{"formula": "monoclinic Al7Cu6Co", "sg": "P2/m", "case": "ε_biax = +1.5% in the (001) plane, all other strains zero", "xc": "r²SCAN", "average nearest-neighbour interatomic distance [Å]": 2.532, "minimum distance from Cu to its nearest neighbors [Å]": 2.539, "maximum first-shell Cu–neighbour separation r_max [Å]": 3.035}
{"formula": "SO3", "sg": "P-421c", "case": "at 4 GPa", "xc": "LC-ωPBE", "calculated electronic band gap [eV]": 13.61}
{"formula": "orthorhombic HfO2", "sg": "Pbcn", "case": "+1.5% [001] uniaxial strain", "xc": "DFT-LDA", "CBM effective mass [m_0]": 0.93}
{"formula": "MgLa3Ru", "sg": "Pm-3m", "xc": "r²SCAN", "electronic DOS in a window of about ±0.2 eV centered on the Fermi energy [states/eV per atom]": 0.915}
{"formula": "tetragonal Ru2IrSc", "sg": "P4/mmm", "xc": "MACE-MPA-0 (machine-learned potential)", "G_Hill [GPa]": 75.30, "Young's modulus E in the Hill approximation [GPa]": 201.4, "elastic modulus C11 [GPa]": 263.1, "elastic modulus C12 [GPa]": 193.7, "elastic modulus C13 [GPa]": 170.2, "elastic modulus C33 [GPa]": 266.6}
{"formula": "SnPSe", "sg": "Pnna", "xc": "rev-vdW-DF2", "ΔH_f [eV/atom]": -0.13}
{"formula": "rhombohedral GaScB2O6", "sg": "R-3", "xc": "PET-OMat-S (machine-learned potential)", "remark": "without LO-TO splitting", "maximum zone-center phonon frequency (no LO-TO splitting) [cm⁻¹]": 1193}
{"formula": "monoclinic In2SSe2", "sg": "Cc", "xc": "PET-OMat-S (machine-learned potential)", "B_0 [GPa]": 18}
{"formula": "cubic Cu4PdU", "sg": "F-43m", "xc": "MACE-MPA-0 (machine-learned potential)", "isotropic aggregate V_P [km/s]": 4.190, "v_t (polycrystal) [km/s]": 2.172, "Debye temperature from elastic constants [K]": 295.0}
{"formula": "trigonal Mo2WS2Se4", "sg": "P3m1", "xc": "rev-vdW-DF2", "volume [Å³/atom]": 20.2}
{"formula": "hexagonal BiAg", "sg": "P63/mmc", "xc": "r²SCAN", "remark": "doubtful", "electronic DOS in a window of about ±0.2 eV centered on the Fermi energy [states/eV per atom]": 0.400}
{"formula": "tetragonal PdHf2As4", "sg": "P-4m2", "xc": "HSE", "calculated electronic band gap [eV]": 0.00}
{"formula": "trigonal V3S2Te4", "sg": "P3m1", "xc": "rev-vdW-DF2", "calculated electronic band gap [eV]": 0.00}
{"formula": "orthorhombic CuPt2Si", "sg": "Fmmm", "xc": "r²SCAN", "ρ [g cm⁻³]": 14.63, "average nearest-neighbour interatomic distance [Å]": 2.488, "cell length a [Å]": 7.246, "cell parameter along the b axis [Å]": 7.532, "cell length c [Å]": 8.014, "mean bond length between the Cu site and its 2 nearest neighbours [Å]": 2.453}
{"formula": "rhombohedral HfSeHBr", "sg": "R3m", "xc": "DFT-LDA", "volume [Å³/atom]": 17.6}
{"formula": "tetragonal HgRuBa2N", "sg": "P4/mmm", "xc": "GGA-PBEsol", "volume [Å³/atom]": 24.8}
{"formula": "monoclinic Hf2BiNaO6", "sg": "C2/m", "case": "lattice parameters set to NaBiTi2O6 values", "xc": "GGA-PBEsol", "direction-averaged hole mass m_h (harmonic mean) [m_0]": 2.060}
{"formula": "Sc4CoPd2Zn", "sg": "R-3m", "xc": "HSE", "electronic DOS in a window of about ±0.2 eV centered on the Fermi energy [states/eV per atom]": 0.443}
{"formula": "tetragonal InAu2Pu2", "sg": "P4/mbm", "xc": "GGA-PBEsol", "remark": "not the ground state", "v_t (polycrystal) [km/s]": 1.422, "Debye temperature from elastic constants [K]": 166.1}
{"formula": "monoclinic TiCdP2O8", "sg": "C2/m", "xc": "MACE-MPA-0 (machine-learned potential)", "remark": "without LO-TO splitting", "maximum zone-center phonon frequency (no LO-TO splitting) [cm⁻¹]": 1102}
{"formula": "CoAg7", "sg": "I4/mmm", "xc": "r²SCAN", "v_t (polycrystal) [km/s]": 1.640, "Debye temperature from elastic constants [K]": 215.6}
{"formula": "triclinic ordered In0.2Al0.8As0.2P0.2Sb0.6", "sg": "P1", "xc": "r²SCAN", "volume [Å³/atom]": 27.0}
{"formula": "monoclinic PbAgLiSe2", "sg": "P2/c", "xc": "HSE", "calculated direct gap E_g,dir [eV]": 2.066}
{"formula": "monoclinic AlRbP", "sg": "C2/m", "case": "lattice parameters set to RbInP values", "xc": "GGA-PBEsol", "G_Hill [GPa]": 11.27, "Young's modulus E in the Hill approximation [GPa]": 26.52, "Voigt-Reuss-Hill Poisson ratio ν_VRH": 0.176, "isotropic aggregate V_P [km/s]": 3.189, "v_t (polycrystal) [km/s]": 1.999}
{"formula": "tetragonal MoW4Ge3", "sg": "I4/mcm", "case": "lattice parameters set to Nb4MoGe3 values", "xc": "GGA-PBEsol", "B_0 [GPa]": 177}
{"formula": "monoclinic Ni5Pd4PtFe2", "sg": "Pm", "case": "+2.25% isotropic strain within the (001) plane", "xc": "EAM (force field)", "volume [Å³/atom]": 13.0}
{"formula": "Cs2MoF6", "sg": "P-3m1", "xc": "HSE12s", "highest spin moment of any atom [Bohr magnetons]": 1.741}
{"formula": "Sr3TiFe2O9", "sg": "P4/mmm", "case": "+1.6% uniaxial strain along [110], other dimensions held", "xc": "r²SCAN", "average nearest-neighbour interatomic distance [Å]": 2.091, "minimum distance from Ti to its nearest neighbors [Å]": 1.948, "maximum first-shell Ti–neighbour separation r_max [Å]": 1.966}
{"formula": "monoclinic ordered Cd0.4Hg0.2Mg0.4S0.8Se0.2", "sg": "C2", "case": "C2-ordered, unlike-pair fraction 50%", "xc": "GGA-PBEsol", "remark": "doubtful: the gap is so narrow that the bands may be crossed or inverted", "calculated electronic band gap [eV]": 0.02}
{"formula": "Hf3MoC4", "sg": "I4/mmm", "xc": "PET-OMAD-S (machine-learned potential)", "ΔH_f [eV/atom]": -0.75}
{"formula": "rhombohedral ordered In0.6Al0.4P", "sg": "R3m", "xc": "HSE", "calculated electronic band gap [eV]": 2.10, "measured": "In0.6Al0.4P (alloy, P63mc): band gap = 2.23 eV (nanostructure, 300 K, photoluminescence)"}
{"formula": "monoclinic Ga4Y3GdO12", "sg": "Pm", "xc": "HSE", "calculated electronic band gap [eV]": 5.77}